At the hybrid DFT (HSE06) level, InSnO3 [P-31m, trigonal] ((0001) biaxial strain, ε = -1.6%) shows a calculated Eg of 2.33 eV.
At the DD-RSH-CAM level, C4H12Cl2CoN20 [P4nc] (at 16 GPa) shows a magnetic moment of 0.03 μ_B/atom.
At the DFT-PBEsol level, ScAuGa [Imm2, orthorhombic] shows a volume per atom of 18.0 Å^3/atom.
According to DFT (LDA), V5RuSi2 [P-4m2, tetragonal] has a density of electronic states g(E) within roughly 0.2 eV on either side of the Fermi level of 0.531 states/eV per atom.
According to DFT (r2SCAN), Na2ScTiSe4 [P2/m] (remark: doubtful: the cells may be in different spin or electronic states, so their differences needn't come from the stated change) has a density of electronic states g(E) within roughly 0.2 eV on either side of the Fermi level of 0.404 states/eV per atom.
According to DFT-PBEsol, TaNiPt [C2/m] has a volume per atom of 14.5 Å^3/atom.
According to DFT (r2SCAN), Ni7Ag [Fmm2, orthorhombic] has a magnetic moment of 0.58 μ_B/atom.
At the vdW-DF3-opt1 level, ordered Cd0.25Hg0.75Te [I-42m, tetragonal] ((100) biaxial strain, ε = +2%) shows an E(ε) − E(0) of 2.730 meV atom⁻¹ and an average in-plane normal stress (+ tensile, − compressive) of 0.635 GPa.
At the MS1 level, Zr2RuSi2 [Immm] shows a density of electronic states g(E) within roughly 0.2 eV on either side of the Fermi level of 0.533 states/eV per atom.
At the N12 level, ordered Ga0.4Al0.6P [Cm, monoclinic] shows a calculated min. direct gap of 2.294 eV.
At the DFT-PBEsol level, Ta2Cd [Fmmm, orthorhombic] shows a polycrystalline shear wave velocity of 2.120 km s⁻¹ and a θD from the mean sound velocity of 268.3 K.
In the lab, Nb (Im-3m) shows a volume of 18.56 Å³/atom (diffraction). According to DFT (r2SCAN), Nb (niobium) has a volume per atom of 18.0 Å^3/atom.
At the DFT (r2SCAN) level, NiZn7 [Fm-3m, cubic] ((111) biaxial strain, ε = -3.6%) shows a calculated Eg of 0.00 eV.
At the SOGGA level, Li4MnVAs3O12 [P1, triclinic] shows a bulk modulus of 75 GPa.
According to DFT-PBEsol, Ca2SnS2Se2 [I4/mmm, tetragonal] has an enthalpy of formation of -1.05 eV/atom.
At the DFT (r2SCAN) level, MgCd3SeTe3 [R3m, rhombohedral] shows an effective mass of electrons of 0.12 m0.
According to rSCAN, Al6N5As [R3, rhombohedral] ((0001) biaxial strain, ε = +1%) has a harmonic average of the effective mass of holes over crystal directions of 0.835 m0.
At the SOGGA level, WMo2Se4Te2 [P3m1, trigonal] (under uniaxial strain of +2.4% in the [11-20] direction) shows a calculated min. direct gap of 0.722 eV.
At the DFT (r2SCAN) level, Co2NiAl5 [I4mm, tetragonal] (uniaxial [100] strain of +2.4%, laterally clamped) shows a density of electronic states g(E) within roughly 0.2 eV on either side of the Fermi level of 0.507 states/eV per atom, an E(ε) − E(0) of 5.953 meV atom⁻¹ and a uniaxial normal stress (compression negative) of 6.498 GPa.
As measured, unstrained PbO (massicot (β), Pbcm) has a band gap of 2.8 eV (approximate value). According to DD-RSH-CAM, β-PbO [Pbcm] (+3.6% biaxial strain in the (100) plane, other dimensions held) has a calculated Eg of 3.40 eV.
According to r²SCAN+SOC, Sn2LaPt [Cmcm, orthorhombic] has a density of electronic states g(E) within roughly 0.2 eV on either side of the Fermi level of 0.365 states/eV per atom.
According to DFT (r2SCAN), MgLaNi4 [F-43m, cubic] ((001) biaxial strain, ε = -1.5%) has a density ρ of 7.568 g/cc, a ⟨dNN⟩ of 2.578 angstrom, a shortest Mg–neighbor distance in the first coordination shell of 2.890 angstrom, a longest Mg–neighbour distance in the first coordination sphere of 3.050 angstrom and a lattice strain Δd/d0 of the (001) planes of 1.750 %.
At the DFT-PBEsol level, CoIrAl [F-43m] shows a density of electronic states g(E) within roughly 0.2 eV on either side of the Fermi level of 0.718 states/eV per atom, a mean carrier speed at the Fermi energy of 3.417 10⁵ m/s, a spin polarization P close to the Fermi level of -63.98 % and a maximum spin magnetic moment on a single atom of 1.763 Bohr magnetons.
At the r²SCAN0 level, ordered Ge0.5Si0.5O2 [I41md, tetragonal] ((001) biaxial strain, ε = +3%) shows a calculated min. direct gap of 6.216 eV.
At the DFT (r2SCAN) level, CaLa2PbO6 [R-3, rhombohedral] shows a volume per atom of 15.5 Å^3/atom.
At the MACE-MPA-0 (machine-learned potential) level, HfOSe [P4/nmm, tetragonal] ((110) biaxial strain, ε = -0.75%) shows an E(ε) − E(0) of 1.733 meV atom⁻¹ and an average in-plane normal stress (+ tensile, − compressive) of -2.592 GPa.
According to MACE-MPA-0 (machine-learned potential), ScGeIO6 [P312, trigonal] has a wavenumber of the lowest-lying optical phonon at the Brillouin zone centre (negative if imaginary) of -120.4 cm⁻¹.
According to DFT-PBEsol, Cs2CoSeSF [Cm, monoclinic] (under uniaxial strain of +2% in the [11-20] direction) has an E(ε) − E(0) of 1.880 meV atom⁻¹ and a uniaxial normal stress (compression negative) of 1.332 GPa.
According to DFT (r2SCAN), ZnTiN2 (zinc titanium nitride) [I41/amd, tetragonal] has a density of electronic states g(E) within roughly 0.2 eV on either side of the Fermi level of 0.036 states/eV per atom.
According to LMBJ, LiGaMn2O6 [R3] (spins ferromagnetic) has an effective mass of electrons of 1.05 m0.
According to optPBE-vdW, MnBr3 (manganese tribromide) [R-3, rhombohedral] (↑↓↑↓ spin stacking of (10-10) planes) has a maximum spin magnetic moment on a single atom of 3.660 Bohr magnetons and an E − EFM (FM-initialized reference) of -89.00 meV per Mn atom.
According to DFT-PBEsol, Pd12AuSn3 [P4/mmm, tetragonal] (remark: doubtful: the average over energy may be far from the value at the Fermi level itself, and can even change the other way) has a density of electronic states g(E) within roughly 0.4 eV on either side of the Fermi level of 0.730 states/eV per atom.